Calculations on chalcopyrite-type LiPN2 with DFT-LDA yield a computed energy gap of 3.63 eV. Calculations on zinc blende boron nitride with PBE0@PBE yield a computed energy gap of 6.50 eV. Experimentally, it has a band gap of 6.0 eV (cubic). Calculations on orthorhombic germanium selenide with DFT (PBE) yield a computed energy gap of 0.65 eV. As measured, GeSe (Pnma) has a band gap of 1.2 eV (optical). Calculations on Ca2Pt3O8 in R-3m with PBE0@PBE yield a computed energy gap of 3.49 eV. With DFT-LDA, we obtain for the (110) facet of cubic aluminum nitride (AlN) in Fm-3m, cubic (21.5 Å thick film) a computed energy gap of 1.26 eV. Measurements on bulk AlN (P63mc) find a band gap of 6.19 eV (7 K). Calculations on GeSeS in Ima2 with B3LYP yield a computed energy gap of 2.48 eV. Calculations on the (001) surface of rock-salt PbTe in Fm-3m (16.1 Å film) with HSE06 hybrid DFT yield a computed energy gap of 1.17 eV. In experiments on bulk PbTe (rock-salt, Fm-3m), the band gap is 0.3 eV. With DFT (PBEsol), we obtain for a rhombohedral Al2PSb(11-20) slab in R3m, rhombohedral (4.1 Å thick film) a computed energy gap of 1.80 eV. With HSE06 hybrid DFT, we obtain for an antifluorite lithium sulfide(110) slab in Fm-3m, cubic (8.1 Å thick film) a computed energy gap of 4.54 eV. Calculations on tetragonal SnMnCa in P4/nmm, tetragonal with DFT (PBEsol) (remark: not the ground state) yield a computed energy gap of 0.00 eV. Calculations on a rhombohedral ZnMgO2(11-20) slab in R3m, rhombohedral (4.9 Å thick film) with HSEsol yield a computed energy gap of 3.55 eV. Experimentally, Mg0.5Zn0.5O (alloy) has a band gap of 4.5 eV (film, metastable solid solution). Calculations on a sheet of hexagonal WSeTe in P6_3mc, hexagonal (1-layer) with HSE06@PBE yield a computed energy gap of 1.94 eV.